Simulation summary

- rhombohedral Ge6SiC (R3m), +0.5% uniaxial strain parallel to [0001]: DFT (LDA) density of states within about 0.2 eV of the Fermi level 0.063 states/eV per atom, energy relative to the unstrained cell 0.283 meV/atom, uniaxial stress, positive in tension 0.962 GPa
- rhombohedral PbCdO3 (R-3): AK13 electron effective mass 0.17 electron masses
- monoclinic GaLaSe2 (P2_1), 2 GPa: DFT (r2SCAN) lowest optical phonon at the zone centre (negative if imaginary) 72.50 cm⁻¹
- tetragonal InSc2YN4 (P4/mmm): DFT (PBEsol) (remark: without LO-TO splitting) highest zone-center phonon 520 cm⁻¹
- monoclinic In2TlCsCl4 (P2/m): DD-RSH-CAM theoretical smallest direct gap 3.994 eV
- rhombohedral In3AlZn2O8 (R-3m): SevenNet-0 (machine-learned potential) volume 12.4 Å³ per atom
- Sn2In2Te5 (Cm): hybrid DFT (HSE06) formation energy -0.27 eV per atom
- tetragonal In2SbTe (P4/mmm): WC (remark: without LO-TO splitting) highest zone-center phonon 139 cm⁻¹
- monoclinic ordered Zr0.5Ti0.5O2 (C2), biaxial ε_∥ = -1.5%, (001) plane: DD-PBE0 theoretical smallest direct gap 4.659 eV; vs measured: unstrained Zr0.5Ti0.5O2 (alloy, Pbcn): band gap = 3.65 eV (diffuse reflectance at room temperature)
- rhombohedral ordered HgSe0.6Te0.4 (R3m): hybrid DFT (HSE06) formation energy -0.29 eV per atom
- trigonal NaKCsSb (P-3m1), -3% uniaxial strain parallel to [11-20]: rev-vdW-DF2 theoretical band gap 0.33 eV
- trigonal Hg2Au2Ba3As4 (P-3m1): MACE-MPA-0 (machine-learned potential) bulk modulus 48 GPa